{"compound": "SiO₂", "space_group": "C2", "system": "under biaxial strain of +1% in the (001) plane", "method": "PBE", "theoretical minimum direct band gap [eV]": 5.564, "experiment": "unstrained SiO2 (P42/mnm): optical gap 8.75 eV (single crystal, 290 K, optical absorption threshold)"}